{"formula": "triclinic In5Ga2Bi4", "sg": "P-1, No. 2", "xc": "r2SCAN+rVV10", "calculated E_gap with SO coupling [eV]": 0.00}
{"formula": "rhombohedral CuGaTeSe", "sg": "R3m, No. 160", "xc": "DFT-HSE06", "calculated E_gap with SO coupling [eV]": 0.00, "measured": "CuGaTeSe (I-42d): band gap 1.4 eV (film, optical transmittance and reflectance)"}